Calculated properties

hexagonal Ti<sub>2</sub>Co<sub>2</sub>SiGe (space group P-6m2, No. 187) by DFT (LDA) (remark: doubtful: it includes the strain energy of another functional's geometry) -> enthalpy of formation -0.3 eV/atom
vacancy-ordered double perovskite Cs<sub>2</sub>TeCl<sub>6</sub> by DFT-PBEsol -> density 3.545 g/cm³, ⟨d<sub>NN</sub>⟩ 2.806 Å, a-axis length 10.43 Å, average distance from the Cl site to its first coordination shell 2.554 Å [experimental value: density = 3.5 g/cm³ (K2PtCl6 type, 298 K, pycnometry in CCl4), a = 10.467 Å (single crystal, 293 K, single-crystal X-ray diffraction)]